First-principles data

Al1 B3 N3 Sb1 [No. 160], in the unit cell of AlB3N3As by DFT (PBEsol) => D(E) averaged from about 0.2 eV below to about 0.2 eV above EF 0.140 states/eV per atom
HfAuAl [F-43m] by PBEsol0 => atomic volume 19.7 Å³/atom
C4 Nb1 Si1 V2 [No. 156] by DFT (PBEsol) => D(E) averaged from about 0.2 eV below to about 0.2 eV above EF 0.609 states/eV per atom, shear modulus (VRH average) 77.76 GPa, isotropic Young's modulus in the Voigt–Reuss–Hill (VRH) scheme 207.9 GPa, elastic constant C11 336.1 GPa, elastic constant C12 148.4 GPa, elastic constant C13 149.1 GPa
C1 S2 [No. 64] by rev-vdW-DF2 => computed energy band gap 2.82 eV
CaF2 [Fm-3m] by N12 => atomic volume 13.2 Å³/atom; vs measured: volume 13.59 Å³/atom (diffraction)
As1 C1 Hf2 [No. 194] by DFT (PBEsol) => atomic volume 15.4 Å³/atom
Cd1 Se1 Te3 Zn3 [No. 160], under 2 GPa by r2SCAN meta-GGA => unit-cell edge length a 4.275 angstrom, c 41.85 angstrom, ρ 5.793 g/cc, avg. NN distance rNN 2.568 angstrom, shortest Zn nearest-neighbour distance 2.427 angstrom, longest Zn–neighbour distance in the first coordination sphere 2.618 angstrom
hafnium zirconium boride HfZr2B6 [No. 191] by optB86b-vdW => E_form -1.06 eV atom⁻¹
Ge1 Ni2 Pd2 Si1 [No. 99] by MACE-MPA-0 (machine-learned potential) => atomic volume 13.4 Å³/atom
As1 S1 Ta1 [No. 14] by DFT (PBEsol) => E_form -0.55 eV atom⁻¹
VSe2 [P63/mmc], on the lattice of VS2 by r²SCAN+rVV10 => net spin moment 0.31 μ_B/atom
Y-Au-Ga compound Y2Au2Ga [No. 65] by r2SCAN meta-GGA => atomic volume 22.2 Å³/atom
Ca2LaNbO6 [R3], at 8 GPa by mBEEF => atomic volume 13.7 Å³/atom
La-Ag-Zn compound LaAgZn2 [No. 225] by HSE06 hybrid DFT (remark: doubtful: it includes the strain energy of another functional's geometry) => E_form -0.29 eV atom⁻¹
cubic Laves phase TaCr2, under uniaxial strain of -1% in the [111] direction by DFT (PBEsol) => lowest zone-centre optic mode frequency (negative when imaginary) 153.6 1/cm
Ga1 Ge1 Sb1 [No. 166] by r2SCAN meta-GGA => E_form -0.06 eV atom⁻¹
sodium rhenium oxide Na3ReO4 [No. 121] by HSE06 hybrid DFT => computed energy band gap 2.99 eV
rhenium silicide Re3Si4 [No. 139] by PET-OMat-S (machine-learned potential) => E_form -0.28 eV atom⁻¹
lead cadmium telluride PbCd5Te6 [No. 146] by r2SCAN meta-GGA => average ε∞ 7.613, directionally averaged long-wavelength refractive index 2.759
TiAg2 [P4/nmm] by HSE06 hybrid DFT => lowest zone-centre optic mode frequency (negative when imaginary) 57.49 1/cm
W-Cu compound W4Cu [No. 139] by rev-vdW-DF2 => E_form 0.26 eV atom⁻¹
Cs1 Lu1 Se1 Te1 [No. 160] by DFT (PBEsol) => E_form -1.49 eV atom⁻¹
Zr2CrAu [Fm-3m], on the lattice of Zr2MoAu by WC => net spin moment 0.25 μ_B/atom
manganese selenide MnSe2 [No. 164], in the unit cell of MnS2 by r²SCAN+rVV10 => net spin moment 1.01 μ_B/atom; vs measured: MnSe2 (P-3m1): saturation moment per atom 1.3 μB (monolayer, film, approximate, MBE-grown on GaSe-seeded GaAs)
calcium aluminum sulfide CaAl2S4 [No. 166] by r²SCAN+rVV10 => harmonic average of the effective mass of holes over crystal directions 0.832 m0
strontium palladium selenide Sr2PdSe [No. 166] by HSE06 hybrid DFT => computed energy band gap 0.92 eV
potassium thallium indium iodide K3TlIn2I6 [No. 8] by HSE06 hybrid DFT => E_form -1.14 eV atom⁻¹
YScN2 [C2/m] by r²SCAN+SOC => atomic volume 13.1 Å³/atom
C1 Mg1 N2 [No. 166], under 4 GPa by r2SCAN meta-GGA => harmonic average of the effective mass of holes over crystal directions 1.125 m0
Pd-Al compound Pd5Al3 [No. 65] by r2SCAN meta-GGA => elastic-constant Debye temperature TD 384.3 K
Mg2Pd2Al [Immm], +1.5% uniaxial strain along [001], other dimensions held by PET-OMAD-S (machine-learned potential) => lowest zone-centre optic mode frequency (negative when imaginary) 68.57 1/cm
Cs1 K2 Nb2 O8 Y1 [No. 164] by r²SCAN+D3(BJ) => average ε∞ 3.122, directionally averaged long-wavelength refractive index 1.767, extraordinary minus ordinary refractive index 0.019